[r2SCAN meta-GGA] lanthanum nickel carbide [No. 63]: V/N = 13.9 A^3/atom
[r2SCAN meta-GGA] sodium tetrafluoroaluminate [No. 127]: V/N = 12.2 A^3/atom [measured: NaAlF4 (Cmcm): volume 11.84 Å³/atom (diffraction)]
[r2SCAN+rVV10] Hg₃AgTlS₄ [No. 5]: V/N = 24.6 A^3/atom
[HSE06 hybrid DFT] bismuth oxyfluoride [No. 12]: V/N = 17.4 A^3/atom [measured: BiOF (P4/nmm): volume 14.66 Å³/atom (diffraction)]